First-principles data

crystal & space group & case & observed & functional & atomic volume [Å^3/atom] \\
\hline
spinel Y$_{2}$CdS$_{4}$ & - & -3% (001) biaxial strain & - & r2SCAN & 24.8 \\
ordered Hf$_{0.2}$Ti$_{0.8}$Se$_{2}$ & No. 164 & - & - & PBE+D3(BJ) & 21.2 \\
titanium orthosilicate (TiSiO$_{4}$) & No. 65 & - & - & PBE & 9.4 \\
MnFePt & No. 42 & -1.5% uniaxial deformation along [001] & - & PET-OMat-S (machine-learned potential) & 14.1 \\
Ti$_{2}$SiPb & No. 187 & -1.5% (0001) biaxial strain & - & PET-OMat-S (machine-learned potential) & 19.7 \\
GaAlN2 & P2/m & - & - & MACE-MPA-0 (machine-learned potential) & 9.1 \\
Sn2STe & P4/mmm & at 0.5 GPa & - & PBEsol & 28.5 \\
spinel cadmium aluminate & - & - & - & LDA & 10.3 \\
CuAu-ordered Ga2PAs & P-4m2 & - & - & PET-OMAD-S (machine-learned potential) & 21.4 \\
ordered In$_{0.5}$Al$_{0.5}$N & No. 187 & pressurized to 16 GPa & - & PET-MAD-S 1.6 (machine-learned potential) & 11.6 \\
CuSn$_{3}$ & No. 221 & - & - & PET-OMat-S (machine-learned potential) & 23.8 \\
VNbO$_{4}$ & No. 65 & - & - & PET-OMat-S (machine-learned potential) & 11.6 \\
Mg$_{2}$SnSiN$_{4}$ & No. 5 & +1.2% (001) biaxial strain & - & r2SCAN & 12.3 \\
γ-molybdenum monocarbide & - & pressurized to 3 GPa & - & RPBE & 10.4 \\
TiOHCl & No. 25 & +0.8% (001) biaxial strain & - & MACE-MPA-0 (machine-learned potential) & 13.0 \\
ZB gallium arsenide & - & - & volume 22.59 Å³/atom (diffraction) & r2SCAN & 22.8 \\
Ti$_{3}$Zn$_{5}$ & No. 123 & - & - & PBEsol & 14.5 \\
C40 VSi2 & P6222 & +3% biaxial strain in the (0001) plane & unstrained VSi2 (P6422): volume 12.82 Å³/atom (diffraction) & PET-OMAD-S (machine-learned potential) & 13.0 \\
SnMoSe$_{4}$ & No. 156 & - & - & r2SCAN+rVV10 & 23.6 \\
BiScO3 & P4mm & at 8 GPa & BiScO3 (C2) at ambient pressure: volume 13.73 Å³/atom (diffraction) & LDA & 12.7 \\
YHg & No. 225 & - & YHg (Pm-3m): volume 24.96 Å³/atom (diffraction) & r2SCAN & 28.6 \\
PtGeSTe & R3m & - & - & PET-OMat-S (machine-learned potential) & 20.7 \\
CuAu-type NiPt & - & - & - & EAM (force field) & 12.6 \\
CdMgSSe & No. 8 & - & - & PET-OMat-S (machine-learned potential) & 26.5 \\